Simulation summary

formula  space group  system  theory  result  lab value
SiO₂  #1  -  PBEsol  lattice parameter a 4.953 Å; unit cell dimension b 7.135 Å; lattice parameter c 7.139 Å  -
Sn₂SrAs₂  #166  -  r2SCAN  lattice parameter a 4.242 Å; lattice parameter c 26.97 Å; crystallographic density Dx 5.630 g/cm³; mean distance to the closest neighbouring atom 2.870 Å; minimum atomic pair distance r_min 2.800 Å  a = 4.201, c = 26.715 Å (295 K, powder X-ray diffraction)
Hf2Zr2VS10  P3m1  Cl substituting for S (site 2 of 10), 1 in 30  r2SCAN+D3(BJ)  lattice parameter a 3.586 Å; lattice parameter c 28.99 Å; mean dopant–neighbour distance over the 3 closest atoms 2.684 Å; volume change per atom -0.025 %  -
Ga₈Te₃Se₄S  #1  Se-site P (site 3 of 4), 1 out of 8  rVV10  lattice parameter a 3.954 Å; unit cell dimension b 6.853 Å; lattice parameter c 16.48 Å; mean dopant–neighbour distance over the 3 closest atoms 2.366 Å; volume change per atom -1.556 %  -
Ca6Pt5Ag  -  (010) film, about 7 Å thick ({110} on the underlying cubic axes)  PBEsol  lattice parameter a 4.873 Å; unit cell dimension b 6.982 Å; mean distance to the closest neighbouring atom 2.916 Å; thickness d from the bottommost to the topmost atom 5.129 Å  -
Cr₃Nb₂Si  #194  Nb-site Ta, with 25% tantalum  r2SCAN  lattice parameter a 4.831 Å; lattice parameter c 8.107 Å; mean dopant–neighbour distance over the 16 closest atoms 2.885 Å; volume change per atom -0.196 %  -
Au₃Y₂Ca₂  #166  -  r2SCAN  lattice parameter a 5.062 Å; lattice parameter c 24.81 Å  -
Cu3Ga3Se2Te4  Cc  -  r2SCAN  lattice parameter a 20.36 Å; unit cell dimension b 8.340 Å; lattice parameter c 7.185 Å  -
AlIn₆Sb₇  #1  In-site Mg (site 3 of 3), 1 out of 12  PBEsol  lattice parameter a 6.451 Å; unit cell dimension b 7.920 Å; lattice parameter c 10.19 Å; mean dopant–neighbour distance over the 4 closest atoms 2.785 Å; volume change per atom -0.788 %  -
fcc La  -  -  r2SCAN  lattice parameter a 5.275 Å; crystallographic density Dx 6.285 g/cm³; mean distance to the closest neighbouring atom 3.730 Å; average nearest-neighbor distance around La (CN = 12) 3.730 Å  a = 5.296 Å (β fcc, phase stable above 330 C), density 6.17 g/cm³ (β (cubic))
Pd₅Mg₂P₂  #123  Pd-site Li (14-fold site), 1 out of 20  r2SCAN  lattice parameter a 4.065 Å; lattice parameter c 8.341 Å; mean dopant–neighbour distance over the 14 closest atoms 2.886 Å; volume change per atom 0.084 %  -
Cd4SSeTe2  P-4m2  -  r2SCAN  lattice parameter a 4.454 Å; lattice parameter c 12.49 Å  -
Pt₅Rh₆Ta  #65  -  r2SCAN  lattice parameter a 3.894 Å; unit cell dimension b 11.64 Å; lattice parameter c 7.737 Å; crystallographic density Dx 16.79 g/cm³; mean distance to the closest neighbouring atom 2.702 Å; minimum atomic pair distance r_min 2.672 Å  -
alpha-NdB₃O₆  -  -  PBEsol  lattice parameter a 9.738 Å; unit cell dimension b 8.033 Å; lattice parameter c 6.334 Å  a = 9.832, b = 8.093, c = 6.377 Å (single crystal, single-crystal X-ray diffraction, on the paper's own axes)
Ga₂Cu₃Ca₂  #12  Ga-site Zn, 1 out of 8  r2SCAN  lattice parameter a 10.73 Å; unit cell dimension b 4.021 Å; lattice parameter c 6.926 Å; mean dopant–neighbour distance over the 5 closest atoms 2.484 Å; volume change per atom -0.131 %  -
YScMn2CSi2  Cm  V substituting for Mn (site 1 of 2), 1 in 8  r2SCAN  lattice parameter a 10.47 Å; unit cell dimension b 3.734 Å; lattice parameter c 6.792 Å; avg. dopant–NN distance 1.882 Å; volume change per atom 1.248 %  -